DFT results

Crystal; Symmetry; Case; Functional; Volume per atom [A^3/atom]; experiment
LaFe2; Fd-3m, #227; spins ferromagnetic; PBEsol; 16.3; -
Ru2Co; Fmmm, #69; -; optB86b-vdW; 13.1; -
SnGe2Si3N8; Pm, #6; +1% uniaxial strain along [001]; PBE+D3(BJ); 12.1; -
MgCdSe2; P63mc, #186; -; PET-OMat-S (machine-learned potential); 28.4; -
LuAuGe; P63mc; -; SCAN; 19.3; volume 19.68 Å³/atom (diffraction)
hcp Sc; -; -; revPBE; 25.4; volume 24.81 Å³/atom (diffraction)
hcp Al; P63/mmc; -; rSCAN; 16.1; Al (Fm-3m): volume 16.41 Å³/atom (diffraction)
GeSi3O8; C2, #5; -; rigid-ion Morse (force field); 14.5; -
cubic Hf3N4; I-43d; -; r2SCAN; 10.7; volume 10.75 Å³/atom (diffraction)
HAsTe3; R-3, #148; at 1 GPa; vdW-DF; 26.0; -
ScMnNi2P2; Pmn21; +1% biaxial strain in the (001) plane; SevenNet-0 (machine-learned potential); 12.9; -
NaNbF3; Pm-3m; at 12 GPa; vdW-DF-cx; 13.8; -
K2AuAlI6; P4/mmm; at 2 GPa; WC; 35.1; -
Li2TaNbO6; R3, #146; -3% uniaxial strain along [0001]; PET-OMat-S (machine-learned potential); 10.8; -
TaNbO4; P21/c, #14; +1.2% biaxial strain in the (100) plane; r2SCAN; 11.9; -
Zr3C; R-3c; -; MACE-MPA-0 (machine-learned potential); 18.9; -
InAlPSb; R3m, #160; +2% biaxial strain in the (0001) plane; SevenNet-l3i5 (machine-learned potential); 29.3; -
Hf3CN2; C2/m; -3% biaxial strain in the (001) plane; AM05; 11.1; -
Ge3Si; P3m1; -4.5% biaxial strain in the (0001) plane; GFN1-xTB (tight binding); 22.3; -
IrAgCd4Al2; R3m, #160; at 5 GPa; PBEsol; 18.2; -
AuCdSb; F-43m, #216; +1.2% uniaxial strain along [001]; PBE; 24.8; -
GeSi5; P3m1, #156; -; LDA; 20.1; -
CeNi5; P6/mmm, #191; at 12 GPa, started as Cccm; PBEsol; 12.4; CeNi5 (P6/mmm) at ambient pressure: volume 13.72 Å³/atom (diffraction)
rock-salt RbCl; Fm-3m; -; PBE; 37.6; volume 35.63 Å³/atom (diffraction)